Calculations on Ta<sub>2</sub>CuAl (I4/mmm) with SCAN yield a density of states within about 0.2 eV of the Fermi level of 0.420 states/eV per atom and a mean Fermi velocity of 5.308 10⁵ m/s.

Calculations on SrAu<sub>2</sub>Ga (R-3m) with DFT-PBEsol (remark: without LO-TO splitting) yield a top optical phonon of 169 cm-1.

With DFT-PBEsol, we obtain for VRh (Cmmm) a density of states within about 0.2 eV of the Fermi level of 0.813 states/eV per atom, a mean Fermi velocity of 2.740 10⁵ m/s, a Drude plasma energy (mean over directions) of 4.041 eV and a resistivity times mean free path, ρλ (mean over directions) of 11.12 10⁻¹⁶ Ω m².

With r²SCAN50, we obtain for CsCdP (P6<sub>3</sub>/mmc) a calculated band gap of 3.15 eV.

Calculations on Nb<sub>5</sub>Pd (Cmmm) with DFT-PBEsol yield an energy of formation of -0.11 eV/atom.

Calculations on TiMo<sub>2</sub>Al (Ama2) with hybrid DFT (HSE06) (remark: doubtful: it includes the strain energy of another functional's geometry) yield an energy of formation of -0.25 eV/atom.

Calculations on Hf3Ru2Au (P4/mmm) with DFT-PBEsol yield a volume of 17.4 Å³/atom.

Calculations on Ga<sub>2</sub>Al<sub>3</sub>P<sub>3</sub>As<sub>2</sub> (R3m) with GFN1-xTB (tight binding) (remark: without LO-TO splitting) yield a top optical phonon of 399 cm-1.

Calculations on ZrMoSe<sub>3</sub>Te (P3m1) (+3% [1-100]/[0001] shear strain) with rVV10 yield a density of states within about 0.2 eV of the Fermi level of 0.381 states/eV per atom, an energy relative to the unstrained cell of 0.515 meV/atom and a shear stress of 0.226 GPa.

With hybrid DFT (HSE06), we obtain for Na<sub>2</sub>CN<sub>2</sub> (C2/m) a volume of 13.1 Å³/atom.

Calculations on Pb2SnSTe2 (P3m1) (at 3 GPa) with DFT (r2SCAN) (remark: without LO-TO splitting) yield a top optical phonon of 189 cm-1.

Calculations on wurtzite GaAs ((11-20) biaxial strain, ε<sub>∥</sub> = -1.5%, ε<sub>⊥</sub> = 0) with hybrid DFT (HSE06) yield a calculated band gap of 1.43 eV. Experimentally, unstrained GaAs (zincblende, F-43m) has a band gap of 1.42 eV (297 K, earlier measurement quoted from literature).

With OFR2, we obtain for AgAu<sub>3</sub>In<sub>8</sub> (Pm-3m) a density of states within about 0.4 eV of the Fermi level of 0.338 states/eV per atom.

Calculations on Mg2Sn3 (R-3m) (on the lattice of Mg2In3) with PET-OMat-S (machine-learned potential) (remark: without LO-TO splitting) yield a top optical phonon of 235 cm-1.

With r²SCAN+D3(BJ), we obtain for Li<sub>2</sub>H<sub>4</sub>O<sub>2</sub>BrI (Pmm2) (under uniaxial strain of -0.5% in the [001] direction) an energy relative to the unstrained cell of 0.040 meV/atom and a uniaxial stress, positive in tension of -0.181 GPa.

Calculations on Mg<sub>4</sub>SnZnO<sub>6</sub> (C2/m) with DFT (r2SCAN) yield a mean electron mass of 0.77 m_e.

With r²SCANh, we obtain for CaSn<sub>2</sub>S<sub>3</sub> (I4/mmm) a median energy of the optical transitions of 2.854 eV.

Calculations on KNa<sub>3</sub>Cu<sub>2</sub>As<sub>2</sub> (Pm) with PET-OMat-S (machine-learned potential) yield a volume of 23.2 Å³/atom.

With PBEsol+D3, we obtain for In2TeSe (R3m) an energy of formation of -0.39 eV/atom.

Calculations on YNbO<sub>4</sub> (F-43m) with hybrid DFT (HSE06) yield an energy of formation of -3.09 eV/atom.

Calculations on TlAgS (P4/nmm) with rVV10 yield a highest zone-centre vibration of the computed cell of 212.8 cm⁻¹.

Calculations on SiGe<sub>3</sub>S<sub>4</sub>Se<sub>4</sub> (P1) with DFT-PBEsol yield a static permittivity of 9.9.

Calculations on Zr<sub>2</sub>V<sub>3</sub>Ir (R-3m) with HSEsol (remark: without LO-TO splitting) yield a top optical phonon of 359 cm-1.

With DFT-PBEsol, we obtain for In<sub>4</sub>N<sub>3</sub>As (P3m1) a lowest optical phonon at the zone centre (negative if imaginary) of 32.81 cm⁻¹.

With PET-MAD-S 1.6 (machine-learned potential), we obtain for Y<sub>4</sub>Zr<sub>4</sub>PbSb<sub>3</sub> (I4mm) a transverse speed of sound in a polycrystal of 2.240 km/s and an elastic Debye temperature of 251.1 K.

With DFT (r2SCAN), we obtain for Ba<sub>2</sub>SeH<sub>2</sub> (P-3m1) (P = 2 GPa) a static permittivity of 9.4.

With MACE-MPA-0 (machine-learned potential), we obtain for Pd<sub>2</sub>AgAs (Fm-3m) (remark: without LO-TO splitting) a top optical phonon of 148 cm-1.

With hybrid DFT (HSE06), we obtain for FeSn<sub>2</sub> (Fmmm) a calculated band gap of 0.00 eV.

With MACE-MPA-0 (machine-learned potential), we obtain for Ti<sub>3</sub>WAu<sub>2</sub> (P4/mmm) an energy of formation of -0.30 eV/atom.

With DFT-PBEsol, we obtain for Mg<sub>3</sub>Cu<sub>2</sub>In (P4/mmm) ((001) plane strained biaxially by -0.75%) (remark: doubtful: the k-mesh, or the interpolation on it, may be too coarse) an energy relative to the unstrained cell of 0.599 meV/atom and a mean in-plane stress, positive in tension of -0.961 GPa.

With r²SCAN+rVV10, we obtain for NiPdSi<sub>4</sub> (P4/mmm) (remark: doubtful: the cell and its end members may not have kept one structure) an energy of mixing from NiSi2 and PdSi2 in the Fm-3m structure of 14.57 meV/atom.

With WC, we obtain for GaAlN2 (P4/mmm) (-3% uniaxial strain along [100]) a calculated smallest direct gap of 2.389 eV.